vdW-DF-cx predicts that Mg6PdIn2 [P-62m] has a mean atomic volume of 21.5 A^3/atom. HSE06+D3 gives monoclinic MgSnO$_3$ (magnesium metastannate) [P2$_1$/m] a computed E$_g$ of 3.31 eV. In the lab, MgSnO3 (phase not stated) shows an optical gap of 3.38 eV (film, direct allowed, spray-deposited from 1:1 Mg:Sn solution, annealed at 500 C, Tauc plot). r2SCAN gives NaGaH2 [Cmcm] a density ρ of 2.759 g/cc, a mean nearest-neighbor separation of 1.823 Å, a lattice parameter along the a axis of 4.832 Å, a cell length b of 10.90 Å, a unit-cell parameter c of 4.331 Å and an average of the 6 shortest interatomic distances from the Na site of 2.449 Å. PBEsol predicts that tetragonal NiTa$_2$O$_6$ (nickel tantalate) [P4$_2$/mnm] has an enthalpy of formation of -2.40 eV/atom. PBEsol predicts that wurtzite-derived beryllium silicon nitride (under biaxial strain of -0.8% in the (001) plane) has a static dielectric constant ε$_0$ of 8.6. PBEsol gives MgHgZn2Te4 [I-42m] (remark: without LO-TO splitting) an ω$_{max}$(Γ) of 268 cm^-1. PET-OMAD-S (machine-learned potential) gives LiNbO3-type MgTiO3 [R3c] an elastic tensor component C$_{44}$ of 65.30 GPa, a VRH Poisson's ratio of 0.310, an isotropic aggregate V$_P$ of 8.179 km/s, a v$_t$ (polycrystal) of 4.293 km/s and a Debye characteristic temperature from elastic data of 660.5 K. In experiments on MgTiO3 (R-3), the Debye temperature is 687 K (from elastic constants, from the density and sound velocities measured by Liebermann). In experiments on MgTiO3 (ilmenite structure, R-3), the longitudinal speed of sound is 8.38 km/s (polycrystal) and the transverse speed of sound is 4.49 km/s (polycrystal). PBEsol predicts that Zr2N2Te [P63/mmc] (+1% biaxial strain in the (0001) plane) has a min. optical phonon freq. at Γ (imag. as negative) of 70.01 cm^-1. r2SCAN predicts that tetragonal MgIn$_2$SnN$_4$ [I-42m] (lattice fixed to that of MgGa$_2$SnN$_4$) has a mean nearest-neighbor separation of 1.985 Å and an average of the 4 shortest interatomic distances from the In site of 2.056 Å. r2SCAN predicts that monoclinic Au$_2$CaSnSe$_2$Te$_2$ [C2] (remark: doubtful: the cells may differ in a second way, such as a distortion that only some of them made, so their differences needn't come from the stated change) has a density ρ of 6.299 g/cc, a lattice parameter along the a axis of 14.58 Å, a cell length b of 5.554 Å, a unit-cell parameter c of 6.948 Å and a lattice angle β of the conventional cell of 115.2 °. PBEsol predicts that trigonal Cu$_2$ZrBi$_2$ [P-3m1] has an elastic tensor component C$_{33}$ of 48.80 GPa, an elastic tensor component C$_{44}$ of 6.58 GPa, a VRH Poisson's ratio of 0.348, an isotropic aggregate V$_P$ of 2.692 km/s, a v$_t$ (polycrystal) of 1.299 km/s and a Debye characteristic temperature from elastic data of 153.4 K. PET-OMat-S+D3(BJ) (machine-learned potential) gives zinc blende aluminum phosphide [F-43m] (uniaxially strained by +2.4% along [111]) an elastic strain energy of 5.183 meV/atom and a uniaxial stress σ (positive in tension) of 3.514 GPa.